Calculated properties

Formula & Space group & Case & measured & Method & Remark & Result \\
\hline
HfZr$_2$WF$_{12}$ & R$\bar{3}$m, No. 166 & -0.75% strain applied along the [1$\bar{1}$00] axis & - & LDA & - & near-Fermi-level density of states (DOS, window half-width ≈ 0.4 eV) 0.513 states/eV per atom; E$_{strained}$ − E$_{unstrained}$ 0.117 meV/atom; longitudinal stress in uniaxial tension (+) or compression (−) -0.258 GPa \\
ScTaO$_4$ & P$\bar{4}$m2, No. 115 & - & - & HSE06 & - & computed smallest direct gap 4.405 eV \\
kagome FeGe & - & - & ordered moment = 1.7 μB (for Fe, roughly) & optB88-vdW & - & near-Fermi-level density of states (DOS, window half-width ≈ 0.2 eV) 0.810 states/eV per atom; spin polarization near the Fermi level -45.47 %; largest local spin magnetic moment μ$_{spin}$ 1.447 μB \\
Mg2SSe & P-4m2 & -0.5% uniaxial strain along [110] & - & PBEsol & - & total (electronic + ionic) dielectric constant 7.0 \\
BiScO$_3$ & P4mm, No. 99 & pressure: 16 GPa & BiScO3 (C2) at ambient pressure: volume = 13.73 Å³/atom (diffraction) & PBEsol & - & mean atomic volume 12.4 Å³ per atom \\
ReSeTe & P$\bar{6}$m2, No. 187 & - & - & PBE & doubtful: it includes the strain energy of another functional's geometry & formation energy per atom 0.13 eV per atom \\
LiCuBi & F$\bar{4}$3m, No. 216 & - & - & vdW-DF-cx & - & near-Fermi-level density of states (DOS, window half-width ≈ 0.2 eV) 0.458 states/eV per atom; mean Fermi velocity ⟨v$_F$⟩ 7.291 10⁵ m/s \\
RuAsSb & Pmn2$_1$, No. 31 & - & - & rev-vdW-DF2 & - & bulk modulus 127 GPa \\
C40 TaGe$_2$ & - & under biaxial strain of +2.25% in the (0001) plane & - & PBE & - & near-Fermi-level density of states (DOS, window half-width ≈ 0.2 eV) 0.361 states/eV per atom \\
Fe10Bi4As & R-3m & - & - & PBE & - & largest local spin magnetic moment μ$_{spin}$ 2.610 μB \\
Ta$_3$Ni$_4$ & R$\bar{3}$, No. 148 & - & - & r2SCAN & - & mean atomic volume 13.7 Å³ per atom \\
NbMo$_3$Se$_8$ & P$\bar{6}$m2, No. 187 & - & - & rev-vdW-DF2 & - & near-Fermi-level density of states (DOS, window half-width ≈ 0.4 eV) 0.217 states/eV per atom \\